DFT results

YNaSSe [Cmm2, No. 35], on the lattice of YAgSSe / HSE06 / mean nearest-neighbour (NN) spacing 2.658 Å / average nearest-neighbor distance at the 4-coordinate Na site 2.702 Å
BaRu2C2 [I4/mmm, No. 139], on the lattice of BaFe2C2 / PBEsol+DMFT / highest long-lived on-site d-electron moment in the paramagnetic (PM) phase 0.116 Bohr magnetons / largest instantaneous d-shell moment m_inst 1.513 Bohr magnetons / mass enhancement factor 1.125
TaAgGe2 [P4/nmm] / PBEsol / room-temperature resistivity 50.3 μΩ-cm
Cu2CdSiS2Te2 [C2, No. 5], +2% uniaxial strain along [001] / PBEsol / mean atomic volume 22.7 Å^3/atom
SnGe2SiSe8 [P-4] / PBEsol / formation energy -0.28 eV/atom
BiSbOS2 [Ima2, No. 46] / vdW-DF3-opt1 / average electron effective mass 0.34 m0
hafnium(IV) oxide [Pbcn, No. 60] / r2SCAN+D3(BJ)-ATM / calculated electronic band gap 5.29 eV; vs experiment: HfO2 (phase not stated): band gap 6.0 eV (gate dielectric)
LaSn2 [P-3m1], on the lattice of SrSn2 / vdW-DF2 (remark: without LO-TO splitting) / highest Γ-point phonon frequency 101 cm^-1
RbCu3TeSe [P3m1, No. 156] / HSE06 / lowest optical phonon frequency at Γ (imaginary shown as negative) 55.58 cm^-1
V2CoC [R3m, No. 160] / PBEsol / mean atomic volume 10.5 Å^3/atom
Fe3Ga [Immm, No. 71], -1% uniaxial strain along [010] / PBEsol / D(E) averaged from about 0.2 eV below to about 0.2 eV above EF 0.793 states/eV per atom / mean magnitude of the group velocity on the Fermi surface 2.854 10⁵ m/s / spin polarization near the Fermi level -21.44 % / maximum local spin moment 2.249 Bohr magnetons / energy relative to the unstrained structure 0.416 meV atom⁻¹ / applied uniaxial stress (σ > 0 for tension) -1.170 GPa; vs experiment: unstrained Fe3Ga (Fm-3m): ordered moment 1.7 μB (for Fe)
HfZrPtSe6 [P3m1, No. 156], +2.25% shear strain between [11-20] and [1-100] / rVV10 / D(E) averaged from about 0.2 eV below to about 0.2 eV above EF 0.099 states/eV per atom / energy relative to the unstrained structure 1.738 meV atom⁻¹ / shear stress 1.000 GPa